First-principles data

Q: What does SevenNet-l3i5 (machine-learned potential) give for Ca2PtO4 (Cmmm) (remark: without LO-TO splitting)?
A: The highest Γ-point phonon frequency is 492 1/cm.

Q: What does GGA-PBEsol give for tetragonal Mg3BeN2O (P4/mmm) (remark: without LO-TO splitting)?
A: The highest Γ-point phonon frequency is 1282 1/cm.

Task: estimate the GGA-PBEsol result for wolframite-type NiMoO4 (uniaxial strain ∥ [100]: +2.4%) (remark: not the ground state; without LO-TO splitting).
Answer: highest Γ-point phonon frequency 778 1/cm
As measured, unstrained NiMoO4 (P2/c) has a highest zone-centre phonon of 852 cm⁻¹ (polycrystal, 295 K, Raman spectroscopy).

Q: What does HSE give for NiAg7 (Fm-3m) (remark: without LO-TO splitting)?
A: The highest Γ-point phonon frequency is 182 1/cm.

Task: estimate the GGA-PBEsol result for CaMg2Te3 (Immm) (remark: without LO-TO splitting).
Answer: highest Γ-point phonon frequency 213 1/cm

Q: What does HISS give for Ca4TaNbN6 (C2) (remark: without LO-TO splitting)?
A: The highest Γ-point phonon frequency is 702 1/cm.

Q: What does MACE-MPA-0+D3(BJ) (machine-learned potential) give for tetragonal SrCaSb (I4/mmm) (remark: without LO-TO splitting)?
A: The highest Γ-point phonon frequency is 209 1/cm.

Task: estimate the CHGNet 0.3.0 (machine-learned potential) result for trigonal Fe2Si (P-3m1) (+2.25% shear deformation between [0001] and [11-20]) (remark: without LO-TO splitting).
Answer: highest Γ-point phonon frequency 263 1/cm

Task: estimate the HSE result for tetragonal HfTiZnIn (P4mm) (remark: without LO-TO splitting).
Answer: highest Γ-point phonon frequency 219 1/cm

Task: estimate the GGA-PBEsol result for tetragonal CoZn3 (I4/mmm) (using the CoPt3 cell parameters) (remark: without LO-TO splitting).
Answer: highest Γ-point phonon frequency 175 1/cm

Task: estimate the r2SCAN+D3(BJ) result for monoclinic LiVF6 (C2/m) (uniaxial strain ∥ [001]: -1.2%) (remark: without LO-TO splitting).
Answer: highest Γ-point phonon frequency 692 1/cm

Q: What does GGA-PBEsol give for tetragonal CaSn2Sb (P4/mmm) (-3% isotropic strain within the (001) plane) (remark: without LO-TO splitting)?
A: The highest Γ-point phonon frequency is 200 1/cm.